DFT results

When a two-dimensional crystal of ordered MoTe₁.₅S₀.₅ (both in-plane lattice constants changed by +1.2%) is calculated with PBEsol (remark: without LO-TO splitting), the top zone-centre optical mode is 374 cm-1.

In experiments on PbSnO3 (Fd-3m), the band gap is 2.8 eV (powder, UV-vis diffuse reflectance). We ran PBE on cubic perovskite PbSnO3 (Pm-3m) and found that its computed bandgap is 0.9 eV.

When a sheet of BiTeCl (+0.8% uniaxial strain along a shortest lattice vector) is calculated with SevenNet-0 (machine-learned potential), the lowest ω_opt(Γ) (< 0 if imaginary) is 56.51 cm-1.

Experimentally, unstrained ZnS (F-43m) has an electron mass of 0.2 m_e (infrared cyclotron resonance in pulsed fields). We ran PBE on zinc-blende ZnS (+2.4% biaxial strain parallel to (001), zero out-of-plane strain) and found that its effective mass of electrons is 0.17 mₑ.